Calculated properties

Calculations on the (11-20) surface of CdZn2S2Se in P3m1 (5.9 Å film) with PBE+D3(BJ) yield an ionization energy of 5.86 eV.

With PBE+D4, we obtain for a (010) slab of In₂GaAlN₄ in #8 (film thickness 8.4 Å) an ionization energy of 5.34 eV.

With LDA, we obtain for the (11-20) surface of In2GaAsSb2 in P3m1 (9.0 Å film) an ionization energy of 4.81 eV.

With LAK, we obtain for a (010) slab of LuSc₂N₃ in #71 (film thickness 6.9 Å) an ionization energy of 3.60 eV.

With HSE06@PBE, we obtain for a neutral Se vacancy (V_Se) in a sheet of gallium monoselenide (supercell of 36 atoms at an in-plane biaxial strain of -0.8%) (remark: doubtful) an ionization energy of 5.88 eV.

Calculations on a (010) slab of hafnium(IV) silicate in #65 (film thickness 13.0 Å) with PBE yield an ionization energy of 7.40 eV.

With PBE, we obtain for a (001) slab of α-cristobalite germanium(IV) oxide in #92 (film thickness 9.1 Å) an ionization energy of 8.09 eV.

Calculations on a (100) slab of rutile tin(IV) oxide (film thickness 4.8 Å) with PBEsol yield an ionization energy of 8.05 eV. When SnO2 (rutile, P42/mnm) is measured, the ionisation energy is 8.5 eV.